Simulation summary

SrNbF6 in Fm-3m, -3.6% uniaxial strain along [110] by PBEsol → volume 20.7 Å³ per atom
Mn2IrN in P-6m2 by SevenNet-0 (machine-learned potential) → volume 11.3 Å³ per atom
In4SSeTe4 in Cm by r2SCAN+D3(BJ) → ΔE_f -0.46 eV per atom
Fe4CoGa5 in P4/mmm by rev-vdW-DF2 → density of states N(E) averaged over approximately E_F ± 0.2 eV 1.005 states/eV per atom, spin polarization ratio near the Fermi energy -66.02 %, highest spin moment of any atom 0.700 Bohr magnetons
ReRu2Sb in I4/mmm by PBEsol → lowest q = 0 optical phonon frequency ν_opt (minus sign if imaginary) 54.15 cm-1
Mn2Co3Sn in Cmmm by optPBE-vdW → density of states N(E) averaged over approximately E_F ± 0.2 eV 0.474 states/eV per atom, spin polarization ratio near the Fermi energy 93.28 %, highest spin moment of any atom 2.973 Bohr magnetons
α-NaHg by rSCAN → density of states N(E) averaged over approximately E_F ± 0.2 eV 0.352 states/eV per atom
Fe3B2 in P4/mbm by PBEsol+SOC → net magnetic moment μ 1.01 Bohr magnetons per atom
ordered In0.5Ga0.5N in Pmc2_1 by PBE0 → calculated direct gap E_g,dir 2.145 eV; vs lab value: In0.5Ga0.5N (alloy, wurtzite, P63mc): band gap = 1.75 eV (film, 295 K, optical absorption)
gamma-TiAl in P4/mmm, +1.5% uniaxial strain along [110] by r2SCAN → density of states N(E) averaged over approximately E_F ± 0.2 eV 0.814 states/eV per atom, mean magnitude of the group velocity on the Fermi surface 4.015 10⁵ m/s, elastic strain energy 1.474 meV per atom, uniaxial tensile stress (negative in compression) 2.197 GPa
HfSi3O8 in P2/m by r2SCAN → calculated E_g 2.35 eV
NpH3 in P-3m1, +1.2% biaxial strain in the (0001) plane by PBEsol → unit cell dimension a 3.656 Å, c-axis lattice parameter 6.471 Å, crystal density 10.65 g/cm^3, average nearest-neighbor distance 2.060 Å, distance from hydrogen to the closest atom in its first coordination shell 1.990 Å, longest H–X distance (X = first-shell neighbor) 2.458 Å; vs lab value: unstrained NpH3 (trigonal, P-3c1): density = 9.64 g/cm³